Computed values

Formula  Symmetry  Case  Theory  Remark  Result  observed
U$_{2}$Pt$_{2}$Sn  P4/mbm  +4.5% shear strain between [100] and [001]  optPBE-vdW  -  density of states within about 0.2 eV of the Fermi level 2.339 states/eV per atom; spin polarisation near the Fermi level 71.31 %; largest spin moment on one atom 1.840 μB  -
PtCo$_{2}$CuAl$_{4}$  R$\bar{3}$m  -  EAM (force field)  -  volume 13.4 Å³/atom  -
Y4LuP5  I4/m  +3% biaxial strain in the (001) plane  DFT (r2SCAN)  -  lattice constant a 9.204 Å; lattice constant c 5.604 Å; density 4.795 g/cm³; mean distance to the nearest neighbour 2.802 Å; shortest distance from P to its first shell of neighbours 2.802 Å; longest distance from P to its first shell of neighbours 2.938 Å  -
BaPtN  P42/mmc  +4.5% shear strain between [100] and [001]  DFT (r2SCAN)  -  density of states within about 0.2 eV of the Fermi level 0.284 states/eV per atom; energy relative to the unstrained cell 4.408 meV/atom; shear stress 1.492 GPa  -
FeIr$_{2}$Co  Pmmn  +1% biaxial strain in the (001) plane  DFT (PBEsol)  -  calculated band gap 0.00 eV  -
Ga7AlN4P4  P3m1  +2.25% shear strain between [0001] and [11-20]  DFT (PBEsol)  -  calculated band gap 0.00 eV  -
VTi2Si3C6  P3m1  -  optB88-vdW  -  density of states within about 0.4 eV of the Fermi level 0.307 states/eV per atom  -
ordered Ba$_{0.25}$Sr$_{0.75}$S  P4/mmm  -  AM05  -  volume 28.6 Å³/atom  -
Ni$_{5}$BiIn$_{9}$  P31m  -  hybrid DFT (HSE06)  -  calculated band gap 0.00 eV  -
LuMn$_{4}$Cu$_{3}$O$_{12}$  Im$\bar{3}$  on the lattice of LuV4Cu3O12  DFT (r2SCAN)  -  density of states within about 0.4 eV of the Fermi level 0.190 states/eV per atom; spin polarisation near the Fermi level 19.40 %; largest spin moment on one atom 2.985 μB  -
LiO$_{2}$I  C2/c  -  HSEsol  -  calculated smallest direct gap 1.890 eV; median energy of the optical transitions 4.886 eV  -
La$_{2}$TiGeO$_{7}$  Cmc2$_{1}$  -  DFT (r2SCAN)  doubtful  hole mass (harmonic mean over directions) 4.491 m_e  -
CuTi4Al5  P4/mmm  -  DFT (PBEsol)  -  elastic constant C33 159.8 GPa; elastic constant C44 118.0 GPa; Poisson's ratio (Hill average) 0.263; longitudinal speed of sound in a polycrystal 7.083 km/s; transverse speed of sound in a polycrystal 4.014 km/s; elastic Debye temperature 536.5 K  -
Ca2BiTaO6  Fm-3m  -  DFT (r2SCAN)  -  volume 15.1 Å³/atom  -
Bi$_{2}$SbGaTe$_{6}$  R3m  -  r2SCAN+D3(BJ)  -  density of states within about 0.2 eV of the Fermi level 0.092 states/eV per atom  -
CdCuZn$_{2}$O$_{4}$  P2/m  -  SCAN  -  calculated band gap 0.00 eV  -
Zr$_{4}$N$_{3}$  R3m  -  DFT (r2SCAN)  doubtful: the average over energy may be far from the value at the Fermi level itself, and can even change the other way  density of states within about 0.2 eV of the Fermi level 0.652 states/eV per atom  -
C8H9N3O2S2  P-1  -  rVV10  -  shear modulus (Hill average) 6.88 GPa; Young's modulus (Hill average) 18.04 GPa; Poisson's ratio (Hill average) 0.311  -
In$_{2}$AlAsSb$_{2}$  F222  +1% uniaxial strain along [001]  MACE-MPA-0 (machine-learned potential)  -  energy relative to the unstrained cell 0.499 meV/atom; uniaxial stress, positive in tension 0.630 GPa  -
proustite silver orthothioarsenite  -  -  DFT (PBEsol)  -  electron effective mass 0.46 m_e  -
La$_{2}$NiAlO$_{6}$  R$\bar{3}$  -  DFT (LDA)  doubtful: it includes the strain energy of another functional's geometry  formation energy -2.99 eV/atom  -
MgZn2SSe2  P3m1  -  RPA@r2SCAN  -  formation energy -0.97 eV/atom  -
Cu$_{8}$Ge  I4/mmm  +1% biaxial strain in the (001) plane  BLYP  -  calculated band gap 0.00 eV  -
C$_{6}$H$_{4}$N$_{2}$O  P2$_{1}$/c  -  rVV10  -  volume 10.1 Å³/atom  volume 10.66 Å³/atom (295 K, diffraction)